DFT results

Calculations on ordered PbS0.2Te0.8 in R-3m with PBEsol yield a volume of 31.7 Å3/atom.
With PET-OMAD-S (machine-learned potential), we obtain for a neutral S-site vacancy (next to 1 Ag, 1 Sc and 2 Zr) in ScAgZrS4 in Imma (28-site supercell, all Δμ = 0 relative to the elemental phases) a formation energy E_f of 3.35 eV.
With PET-OMat-S (machine-learned potential), we obtain for MnNi3Ga in C2/c a lowest optical phonon frequency at Γ (imaginary shown as negative) of 99.79 1/cm.
Calculations on La2MnNiO6 in P21/c with HSE06 yield a calculated largest gap near E_F of 2.920 eV, a calculated highest occupied to lowest unoccupied eigenvalue gap of 2.920 eV and a largest on-site spin moment of 2.822 μB. As measured, it has an optical gap of 1.42 eV (assuming direct allowed transitions, at an unstated temperature, from a Tauc plot of absorption, on a polycrystal). As measured, La2MnNiO6 (double perovskite) has an ordered moment of 3 μB (ceramic, for Mn, neutron diffraction).
With PBEsol, we obtain for Zr2Co2Sn in P4/mbm an elastic tensor component C33 of 209.2 GPa, an elastic tensor component C44 of 69.60 GPa, a Poisson's ratio (Hill) of 0.330, a longitudinal sound velocity v_l (polycrystalline) of 5.256 km s⁻¹, a v_t (polycrystal) of 2.646 km s⁻¹ and a Debye temperature from elastic wave velocities of 347.8 K.
With optB88-vdW, we obtain for Sr2NiSbO6 in Fm-3m a mean density of states in a window of roughly ±0.4 eV centred on E_F of 0.334 states/eV per atom.
Calculations on a neutral Pd vacancy (site 3 of 3) in Pd5Au2Cu in Pbam (32-atom cell, from the pure elements) with r2SCAN yield a formation energy E_f of 1.16 eV.
Calculations on Ge substituting for C (next to 1 Si and 3 Ti) in Ti2SiMoC4 in P3m1 (1 in 16) with r2SCAN yield a substitution energy E_sub of 3.06 eV.
With r2SCAN, we obtain for Si at the B position in BaBOF3 in P21/c (1 of 8 replaced) (remark: doubtful: the cell isn't fully relaxed) a net spin magnetic moment per cell of 1 μB and a largest on-site spin moment of 0.119 μB.
Calculations on LaAu4Ag2 in I4/mmm with PBEsol yield a bulk elastic modulus of 119 GPa.
With TM, we obtain for Pb substituting for Ag (site 2 of 4) in Ag7Cu2 in P-3m1 (1 in 28) (remark: doubtful: it includes the strain energy of another functional's geometry) a substitution energy E_sub of 0.54 eV.
With HSE06, we obtain for the (110) surface of LiGaO2 in I-42d (4.7 Å film) an electron affinity of 2.76 eV.
With AM05, we obtain for In at the Pd position in K2PdF3Cl in Amm2 (1 of 4 replaced) (remark: doubtful: it includes the strain energy of another functional's geometry) a substitution energy E_sub of -1.80 eV.
With SOGGA11, we obtain for Rh at the In position in indium monoantimonide-I (1 of 16 replaced) (remark: doubtful) a substitution energy E_sub of 0.61 eV.
With r2SCAN, we obtain for Sr3Cu2Ga7 in C2/m an E_form of -0.37 eV atom⁻¹.
Calculations on scheelite-type yttrium vanadate with PET-MAD-S 1.6 (machine-learned potential) yield a volume of 11.8 Å3/atom. Experiment gives YVO4 (I41/amd) a volume of 13.28 Å³/atom (diffraction).